Computed values

At the optB88-vdW level, Cu2HgSnSTe3 (Cm) shows a density of states within about 0.2 eV of the Fermi level of 0.089 states/eV per atom.
According to r2SCAN meta-GGA, CuZn3Te4 (P-43m) has a density of states within about 0.2 eV of the Fermi level of 0.504 states/eV per atom.
At the r2SCAN meta-GGA level, ordered InSe0.75S0.25 (R3m) (+2% biaxial strain in the (0001) plane, other dimensions held) shows a calculated smallest direct gap of 0.637 eV.
At the r2SCAN+SOC level, antiperovskite Sr3SnO (+2.4% biaxial strain in the (001) plane, other dimensions held) shows an energy relative to the unstrained cell of 10.96 meV/atom and a mean in-plane stress, positive in tension of 2.535 GPa.
According to GFN1-xTB (tight binding), B5N3PAs (Imm2) has an electron effective mass of 0.87 electron masses.
At the HSE06 hybrid DFT level, Mo2N (R-3m) (at 4 GPa) shows a density of states within about 0.2 eV of the Fermi level of 0.384 states/eV per atom and a mean Fermi velocity of 5.037 10⁵ m/s.
At the HSE06 hybrid DFT level, Be2Mg2STe3 (Pmm2) shows a density of 3.995 g/cm³, a mean distance to the nearest neighbour of 2.482 Å, a lattice constant a of 4.058 Å, a lattice constant b of 4.120 Å, a lattice constant c of 11.97 Å and a mean distance from the Mg site to its 4 nearest neighbours of 2.670 Å.
According to DFT (PBEsol), HfWGe2Si2 (P4mm) (on the lattice of NbWGe2Si2) has a phonon-limited resistivity at 300 K of 18.5 μΩ cm.
At the HISS level, K3Au3H4F2 (Cm) shows a calculated smallest direct gap of 3.983 eV.
At the DFT (PBEsol) level, w-BN (P63mc) (+1.2% uniaxial strain along [1-100]) shows a volume of 5.9 Å³ per atom. As measured, unstrained BN (F-43m) has a volume of 5.91 Å³/atom (diffraction).
According to PET-OMat-S (machine-learned potential), HfZrTaCu (I4/mmm) has a bulk modulus of 128 GPa.
According to DFT (PBEsol), Li2Nb2Se3S (P3m1) has a lowest optical phonon at the zone centre (negative if imaginary) of 49.77 cm⁻¹.
According to DFT (PBEsol), AlTiZnGa (Pmmm) has a phonon-limited resistivity at 300 K of 7.0 μΩ cm.
According to HSE06 hybrid DFT, ordered Cs0.5K0.5NaTe (P4mm) (+2.4% biaxial strain in the (110) plane) has a calculated band gap of 2.54 eV.
According to vdW-DF3-opt2, WSiC2 (Pmc21) has a volume of 11.1 Å³ per atom.
At the rMGGAC level, Pb2HfSnO6 (R3) shows an electron effective mass of 0.86 electron masses.
At the r2SCAN+D3(BJ) level, PtS2 (P63mc) shows a density of 7.491 g/cm³, a mean distance to the nearest neighbour of 2.385 Å, a lattice constant a of 3.537 Å, a lattice constant c of 10.61 Å and a mean distance from Pt to its 6 nearest neighbours of 2.385 Å. When PtS2 (hexagonal, P-3m1) is measured, the density is 7.66 g/cm³ (powder).
According to r2SCAN meta-GGA, monoclinic HfO2 (-1% biaxial strain in the (010) plane) has an energy relative to the unstrained cell of 2.152 meV/atom and a mean in-plane stress, positive in tension of -2.724 GPa.
According to r2SCAN meta-GGA, Hf2GaC (R3m) (remark: without LO-TO splitting) has a highest zone-center phonon of 602 cm⁻¹.
According to rSCAN, MgAgZn (I4mm) (on the lattice of MgRhZn) has a density of states within about 0.2 eV of the Fermi level of 0.232 states/eV per atom and a mean Fermi velocity of 11.49 10⁵ m/s.
At the DFT-LDA level, La2GaSi2 (Immm) shows a formation energy of -0.64 eV per atom.
At the SevenNet-0 (machine-learned potential) level, LaReSi2 (Cmcm) shows a formation energy of -0.58 eV per atom.
According to DFT-LDA, As2S2Se (R-3m) (on the lattice of Sb2S2Se) has a calculated smallest direct gap of 0.669 eV.
According to r2SCAN meta-GGA, Ga3GeSe2 (Immm) has a lowest optical phonon at the zone centre (negative if imaginary) of 15.42 cm⁻¹.